{"compound": "rhombohedral SbI3", "space_group": "R-3", "system": "Si substituting for Sb, under -0.5% of biaxial strain in the (0001) plane, 1 in 8", "expt.": "undoped SbI3 (R-3): band gap 2.1 eV (single crystal, 295 K, optical absorption)", "method": "PBEsol+D3", "calculated width of the largest electronic gap close to EF [eV]": 1.315, "calculated HOMO-LUMO energy gap ΔEHL [eV]": 0.149}
{"compound": "half-Heusler LuNiSb", "space_group": "F-43m", "system": "(110) surface, 4.4 Å film", "method": "optB88-vdW", "calculated E_gap [eV]": 0.15}
{"compound": "half-Heusler HfNiSn", "space_group": "F-43m", "method": "GGA-PBEsol", "calculated minimum vertical band gap [eV]": 1.117}
{"compound": "As5Ga3In3Sb", "space_group": "P3m1", "system": "neutral V_{Ga} (site 2 of 3), 36-atom cell, chemical potentials of the pure elements", "method": "PBEsol+D3(BJ)", "remark": "doubtful: it includes the strain energy of another functional's geometry", "formation enthalpy [eV]": 1.43}
{"compound": "Mn2NiZn", "space_group": "P4/mmm", "method": "PET-OMat-S (machine-learned potential)", "ΔHf [eV/atom]": -0.01}
{"compound": "bismuth oxyselenide", "space_group": "I4/mmm", "method": "HSE06@PBE", "calculated E_gap [eV]": 1.20}
{"compound": "HfTiN", "space_group": "Pmn21", "method": "MACE-MPA-0 (machine-learned potential)", "lowest ω_opt(Γ) (< 0 if imaginary) [cm⁻¹]": 63.11}
{"compound": "ordered K0.5Na0.5MgF3", "space_group": "P4/mmm", "system": "O_{F} (2-fold site), with 8.33% oxygen", "method": "GGA-PBEsol", "net μ_spin per cell [μ_B]": 1, "maximum local spin moment [μ_B]": 0.748}
{"compound": "BiTaO4", "space_group": "I41/amd", "system": "(110) surface, 10.5 Å film", "method": "GGA-PBEsol", "ionization potential (IP) [eV]": 7.38}
{"compound": "potassium bromide", "space_group": "R-3m", "system": "Se_{Br}, -2.4% (111) epitaxial strain, dopant fraction 1/16", "expt.": "undoped KBr (Fm-3m): band gap 7.4 eV", "method": "TPSS", "calculated width of the largest electronic gap close to EF [eV]": 3.619, "calculated HOMO-LUMO energy gap ΔEHL [eV]": 0.000}
{"compound": "GaAl5P3As3", "space_group": "P3m1", "system": "neutral Al vacancy (site 2 of 5), 48-atom cell", "method": "GGA-PBEsol", "remark": "doubtful: the moment doesn't fit the electron count, so bands are partly filled on this k-mesh", "net μ_spin per cell [μ_B]": 1.165, "maximum local spin moment [μ_B]": 0.161}
{"compound": "CuPt-ordered GaP0.5As0.5", "system": "(11-20) face, 7.8 Å thin film", "method": "GGA-PBE", "ionization potential (IP) [eV]": 5.18}
{"compound": "Ba2O9Sn3Sr", "space_group": "P4/mmm", "system": "Ga_{Sn} (site 1 of 2), 1/6 substitution", "method": "GGA-PBEsol", "cell length a [Å]": 4.085, "lattice parameter c [Å]": 12.24, "average bond length at the dopant site (6 nearest neighbors) [Å]": 2.001, "relative change in volume per atom [%]": -1.472}
{"compound": "GeO2", "space_group": "P6422", "expt.": "GeO2 (rutile, P42/mnm): band gap 4.6 eV (single crystal, spectroscopic ellipsometry)", "method": "GGA-PBE", "calculated E_gap [eV]": 2.99}
{"compound": "rubidium hexachloroplumbate", "space_group": "Fm-3m", "system": "neutral H_{i}, 36-atom cell, chemical potentials of the pure elements", "method": "DFT-LDA", "remark": "doubtful: it includes the strain energy of another functional's geometry", "formation enthalpy [eV]": 1.74}
{"compound": "Ga2AlAs2Sb", "space_group": "I-4m2", "method": "vdW-DF-cx", "calculated minimum vertical band gap [eV]": 0.186}
{"compound": "ordered Mg0.5Zn0.5SnO3", "space_group": "R3", "system": "neutral Sn_{i}, 40-atom cell, chemical potentials of the pure elements", "method": "GGA-PBE", "formation enthalpy [eV]": 5.65}
{"compound": "AlGa2In3S3Se3", "space_group": "Cm", "system": "two-dimensional structure, 1L", "method": "PET-MAD-S 1.6+D3(BJ) (machine-learned potential)", "ΔHf [eV/atom]": -0.67}
{"compound": "ordered Mg0.125Cd0.125Zn0.75O", "space_group": "Cm", "method": "DFT-LDA", "remark": "doubtful: it includes the strain energy of another functional's geometry", "ΔHf [eV/atom]": -1.69}
{"compound": "CSi3", "space_group": "Pmn2_1", "system": "B_{C}, 1/8 substitution", "method": "GGA-PBEsol", "cell length a [Å]": 3.337, "lattice parameter b [Å]": 5.801, "lattice parameter c [Å]": 6.099, "average bond length at the dopant site (4 nearest neighbors) [Å]": 2.002, "relative change in volume per atom [%]": 0.779}
{"compound": "GeSc2Te4", "space_group": "I-4m2", "system": "Zn_{Sc} (site 2 of 2), 1/10 substitution", "method": "GGA-PBE", "average bond length at the dopant site (6 nearest neighbors) [Å]": 2.960}
{"compound": "m-hafnium oxide", "system": "(001) face, 7.8 Å thin film", "expt.": "HfO2 (phase not stated): electron affinity 2.5 eV", "method": "GGA-PBEsol", "EA [eV]": 2.94}
{"compound": "As2Co2Sr", "space_group": "I4/mmm", "method": "GGA-PBE", "net magnetization [μB/atom]": 0.20}
{"compound": "Cl3FeRb", "space_group": "P6_3/mmc", "system": "(10-10) face, 12.2 Å thin film", "method": "r2SCAN meta-GGA", "maximum local spin moment [μ_B]": 3.548}